Co2SbAsSe2 (P21) by DFT (PBEsol) => volume 16.3 Å³ per atom
Rb2PdHg2Cl8 (C2/m) by r²SCAN+SOC => volume 28.4 Å³ per atom [experimental value: volume 27.85 Å³/atom (diffraction)]
AlB2 (P6/mmm) by DFT-LDA => volume 8.3 Å³ per atom
Ni2CuSb (Fm-3m) by BEEF-vdW => volume 13.7 Å³ per atom
ScSbCo2O6 (R3) by PET-OMat-S (machine-learned potential) (remark: not the ground state) => volume 11.4 Å³ per atom
MgZnS2 (P-4m2) by DFT (r2SCAN) => volume 21.0 Å³ per atom
Hg4SSeTe2 (I-42m), -1.2% uniaxial strain along [110] by Stillinger-Weber (force field) => volume 29.9 Å³ per atom
Hf2CuGa (Amm2) by N12 => volume 17.4 Å³ per atom
K2CuCl (Cmcm) by DFT-LDA => volume 29.3 Å³ per atom
Mg2Pd3Sb (P-3m1) by DFT (r2SCAN) => volume 16.6 Å³ per atom
4H-zinc sulfide (P63mc), pressure: 5 GPa by vdW-DF2 => volume 20.1 Å³ per atom [experimental value: ZnS (4-layer polytype, P63mc) at ambient pressure: volume 19.81 Å³/atom (diffraction)]
Cs2Y2MgCdSe6 (Amm2) by DFT (PBEsol) => volume 30.5 Å³ per atom
Zn2SSe (P3m1), under uniaxial strain of +2.25% in the [0001] direction by DFT (PBEsol) => volume 20.9 Å³ per atom
Ti2PtCuIn2 (P-6m2) by DFT (r2SCAN) => volume 17.0 Å³ per atom
TiSi3C4 (Amm2), +2% equibiaxial strain in (001) by DFT (r2SCAN) => volume 11.3 Å³ per atom
MgZn7S2O6 (P3m1) by DFT (PBEsol) => volume 13.4 Å³ per atom